Computed values

## In2Ga3Sb5 (R3m)
SevenNet-l3i5 (machine-learned potential) results
formation energy: -0.1 eV per atom

## CdZn2O3 (Cm), +2% uniaxial strain along [010], other dimensions held
PBEsol results
energy relative to the unstrained cell: 1.977 meV/atom
uniaxial stress, positive in tension: 3.193 GPa

## GeO8SiZn4 (I-4, #82)
mBJ results
calculated smallest direct gap: 4.422 eV

## intermetallic Hf2Nb (P-3m1, #164), at 2 GPa
PBE results
change in volume: -1.623 %

## O6Si2Ti (C2, #5), -3.6% uniaxial strain along [010]
PBE results
lattice constant a: 9.514 Å
lattice constant b: 4.876 Å
lattice constant c: 5.753 Å
density: 2.490 g/cm³
mean distance to the nearest neighbour: 1.653 Å
shortest distance from Si to its first shell of neighbours: 1.631 Å

## tungsten molybdenum oxide (WMo3O12) (Pm, #6), +3% biaxial strain in the (001) plane
rev-vdW-DF2 results
lattice constant a: 3.985 Å
lattice constant b: 3.833 Å
lattice constant c: 13.57 Å
density: 5.315 g/cm³
mean distance to the nearest neighbour: 1.786 Å
shortest distance from Mo to its first shell of neighbours: 1.682 Å

## MoSe6Te2V3 (Pm, #6), on the lattice of W3MoSe6Te2
rev-vdW-DF2 results
calculated band gap: 0.0 eV

## Hg2STe (P3m1, #156), -1% uniaxial strain along [0001]
PBEsol results
energy relative to the unstrained cell: 0.626 meV/atom
uniaxial stress, positive in tension: -0.595 GPa

## AlGaIn3N8Y3 (Cm, #8)
r2SCAN+rVV10 results
remark: doubtful
hole mass (harmonic mean over directions): 0.902 m_e

## zirconium tin telluride (ZrSnTe4), freestanding sheet, +0.8% uniaxial strain along a shortest lattice vector
PBE results
work function: 5.2 eV

## YSc2Al3N6 (C2/m)
PBE results
remark: doubtful: it includes the strain energy of another functional's geometry
formation energy: -1.2 eV per atom

## strontium zirconium titanium oxide (Sr3ZrTi2O9) (P4/mmm, #123)
SevenNet-0 (machine-learned potential) results
lowest optical phonon at the zone centre (negative if imaginary): -220.5 cm⁻¹

## intermetallic Mn2Fe3Ni5 (P2/m, #10), +1.5% biaxial strain in the (001) plane
PBE results
volume: 12 Å³ per atom

## CuAlSe2 (Amm2), +1% biaxial strain in the (001) plane
rev-vdW-DF2 results
volume: 21 Å³ per atom
experiment: unstrained CuAlSe2 (I-42d): volume = 21.54 Å³/atom (diffraction)

## 4H-silicon carbide (P63mc, #186), +0.5% uniaxial strain along [0001]
PET-OMat-S (machine-learned potential) results
energy relative to the unstrained cell: 0.418 meV/atom
uniaxial stress, positive in tension: 2.575 GPa

## tantalum niobium carbide (TaNb4C5) (C2/m, #12)
PBEsol results
density: 9.260 g/cm³
mean distance to the nearest neighbour: 2.211 Å
lattice constant a: 10.43 Å
lattice constant b: 3.142 Å
lattice constant c: 7.703 Å
β of the conventional cell: 119.5 °